Calculated properties

SnGe₂C in R3m, No. 160, (0001) in-plane biaxial strain of -1%; PET-OMAD-S (machine-learned potential); volume per atom 19 Å^3/atom
WPt₃Zn₂ intermetallic in P4/mmm, No. 123; r²SCAN+D3(BJ)-ATM; volume per atom 14 Å^3/atom
barium copper selenide Ba₂Cu₃Se₅ in Cmmm, No. 65; HSE06; volume per atom 28 Å^3/atom
CuLaOS in P4/nmm, No. 129; HSE06; volume per atom 17 Å^3/atom; vs observed: volume 17.00 Å³/atom (diffraction)
mercury tin arsenide HgSnAs₂ in I-42d, No. 122; HISS+SOC; volume per atom 28 Å^3/atom
Ni₃Ga₂In intermetallic in P4/mmm, No. 123; PBEsol; volume per atom 13 Å^3/atom
GaIn₂P₂Sb in I-4m2, No. 119, pressure: 0.5 GPa; PBEsol; volume per atom 26 Å^3/atom
V₂Cu₃Zn intermetallic in P4/mmm, No. 123; PET-OMAD-S (machine-learned potential); volume per atom 12 Å^3/atom